| Compound | Symmetry | Case | Theory | Remark | Result | experimental value |
|---|---|---|---|---|---|---|
| Al1 As4 In6 Sb3 | R3m | point defect V_{In}[0] (site 1 of 6), 42-atom cell, from the pure elements | HSE06 | doubtful: it includes the strain energy of another functional's geometry | E_f 2.66 eV | - |
| AgCN4H4 | P-1 | neutral H vacancy (site 4 of 4), 40-atom cell, from the pure elements | r2SCAN+D3(BJ) | - | E_f 1.89 eV | - |
| Bi1 O3 Sr1 | R3 | point defect Li_{i}[0], 30-atom cell | rSCAN | - | total spin magnetic moment of the cell 1 Bohr magnetons; largest local magnetic moment (spin contribution) 0.134 Bohr magnetons | - |
| P | Amm2 | neutral P vacancy (site 4 of 4), 24-atom cell | r2SCAN+D3(BJ) | - | computed largest spacing between adjacent energy levels near the Fermi level 0.620 eV; computed ε(lowest unoccupied) − ε(highest occupied) 0.201 eV | undoped P (orthorhombic black phosphorus (A17), Cmce): band gap = 0.35 eV |